First-principles data

Formula	Symmetry	System	Theory	Remark	Result	observed
ordered Ta0.6Nb0.4C	C2/m, No. 12	ε_[010] = +1%, uniaxial	r2SCAN meta-GGA	-	volume 11.3 Å³/atom	-
PbSi2Ge3	Cm, No. 8	in the SnSi2Ge3 lattice	DFT (PBEsol)	-	density of states within about 0.4 eV of the Fermi level 0.124 states/eV per atom	-
hcp Re	P63/mmc	+1.5% biaxial strain in the (0001) plane	r2SCAN meta-GGA	-	lowest optical phonon at the zone centre (negative if imaginary) 40.08 cm⁻¹	-
ordered InP0.5As0.5	P-4m2, No. 115	ε_[001] = +1.5%, uniaxial	PET-OMAD-S (machine-learned potential)	without LO-TO splitting	highest zone-center phonon 296 cm-1	-
HfO2	P42/nmc	-	r2SCAN meta-GGA	doubtful: it includes the strain energy of another functional's geometry	energy relative to the Pca21 structure 26.67 meV/atom	-
anhydrite (CaSO4)	-	(010) in-plane biaxial strain of -3%	DFT (PBEsol)	-	computed smallest direct gap 6.727 eV	-
Cu2GaAlO4	P-3m1, No. 164	-	MACE-MPA-0 (machine-learned potential)	-	volume 10.9 Å³/atom	-
BeBr2	P3121, No. 152	-	r2SCAN meta-GGA	-	lowest optical phonon at the zone centre (negative if imaginary) 34.95 cm⁻¹	-
Al4TeSe2S	P3, No. 143	(0001) in-plane biaxial strain of +1%	PET-OMat-S+D3(BJ) (machine-learned potential)	-	energy relative to the unstrained cell 1.630 meV/atom; mean in-plane stress, positive in tension 1.020 GPa	-
ordered CuCl0.5I0.5	P3m1, No. 156	-	GFN1-xTB (tight binding)	-	volume 25.3 Å³/atom	-
SrPbTiSnO6	F-43m, No. 216	-	DFT (PBE)	-	formation energy -2.25 eV/atom	-
wurtzite CdSe	P63mc, No. 186	(0001) in-plane biaxial strain of -2.4%	PET-OMAD-S (machine-learned potential)	-	lowest optical phonon at the zone centre (negative if imaginary) 30.21 cm⁻¹	-
spinel MnIn2O4	-	(001) in-plane biaxial strain of -1.5%	PET-OMat-S (machine-learned potential)	-	lowest optical phonon at the zone centre (negative if imaginary) 77.63 cm⁻¹	-
IrIn3	P42/mnm, No. 136	-	DFT (PBEsol)	-	density of states within about 0.4 eV of the Fermi level 0.318 states/eV per atom	-
MoVS3Se	P3m1	-	r2SCAN meta-GGA	-	density of states within about 0.2 eV of the Fermi level 0.179 states/eV per atom; spin polarisation near the Fermi level -60.51 %; largest spin moment on one atom 0.915 μB	-
Cs2LiBiBr6	P4/mmm, No. 123	-	DFT (PBE)	-	formation energy -1.55 eV/atom	-
HfC	P63mc, No. 186	-	DFT (PBEsol)	doubtful	hole mass (harmonic mean over directions) 0.937 m_e	-
ScBi2TiO6	R3, No. 146	-4.5% (0001) biaxial strain, out-of-plane dimension fixed	DFT (PBE)	-	mean distance to the nearest neighbour 2.050 Å; shortest distance from Bi to its first shell of neighbours 2.365 Å; longest distance from Bi to its first shell of neighbours 2.545 Å	-
Y2PCl3	P4/mmm	+1.5% biaxial strain in the (100) plane, other dimensions held	DFT (PBE)	doubtful	density of states within about 0.2 eV of the Fermi level 0.255 states/eV per atom	-
Li2SnWO6	R3	-	r2SCAN meta-GGA	-	hole mass (harmonic mean over directions) 2.519 m_e	-
ordered Si0.5Ge0.25Sn0.25	P3m1, No. 156	ε_[11-20] = +0.8%, uniaxial	r2SCAN meta-GGA	-	density of states within about 0.2 eV of the Fermi level 0.025 states/eV per atom	-
ZrTiVN3	P3m1, No. 156	ε_[1-100] = -1.6%, uniaxial	DFT (PBEsol)	-	density of states within about 0.2 eV of the Fermi level 0.486 states/eV per atom; energy relative to the unstrained cell 3.151 meV/atom; uniaxial stress, positive in tension -6.343 GPa	-
TaSbS5	Pm	-	HSE06@PBE	-	computed smallest direct gap 1.313 eV	-
Sr2TiSnO6	Fm-3m, No. 225	-	SevenNet-0 (machine-learned potential)	-	volume 13.1 Å³/atom	-
TiSn3S3Se5	P3m1, No. 156	+1% (0001) biaxial strain, out-of-plane dimension fixed	vdW-DF-cx	doubtful: the gap is so narrow that the bands may be inverted	hole mass (harmonic mean over directions) 0.776 m_e	-
WO3	Cmcm	+1.6% biaxial strain in the (010) plane	vdW-DF-cx	-	energy relative to the unstrained cell 7.353 meV/atom; mean in-plane stress, positive in tension 5.199 GPa	-
Rb2PtI6	Fm-3m	+3% biaxial strain in the (001) plane	PET-MAD-S 1.6+D3(BJ) (machine-learned potential)	-	volume 39.3 Å³/atom	unstrained Rb2PtI6 (Fm-3m): volume = 39.20 Å³/atom (diffraction)
Mg2Cu3O5	Imm2, No. 44	-	TPSS	-	density of states within about 0.2 eV of the Fermi level 0.776 states/eV per atom	-
Sr2FeSeO6	Fm-3m, No. 225	-	PET-OMat-S (machine-learned potential)	-	bulk modulus 126 GPa	-
CaCd2S3	Cmmm, No. 65	-	DFT (PBEsol)	-	volume 23.6 Å³/atom	-
Mg3Al4	C2/m	+1% biaxial strain in the (001) plane	DFT (PBE)	doubtful: it includes the strain energy of another functional's geometry	energy relative to the unstrained cell -2.089 meV/atom	-
CdSnSb2	R3m	-	DFT-LDA	-	volume 33.4 Å³/atom	-